With DFT (r2SCAN), we obtain for platinum thallium arsenide (Pt<sub>5</sub>TlAs) (space group P4/mmm, no. 123) a ρ of 17.77 g/cm³, an E<sub>hull</sub> (compound itself excluded from the hull) of 35 meV/atom, an atomization energy per atom of 4.94 eV atom⁻¹ and a total density of states (TDOS) at E<sub>F</sub> of 0.17 per eV per atom.
Calculations on NiAs-type vanadium monophosphide with r2SCAN+rVV10 yield an average volume per atom of 13.8 Å³ per atom. As measured, it has a volume of 13.62 Å³/atom (diffraction).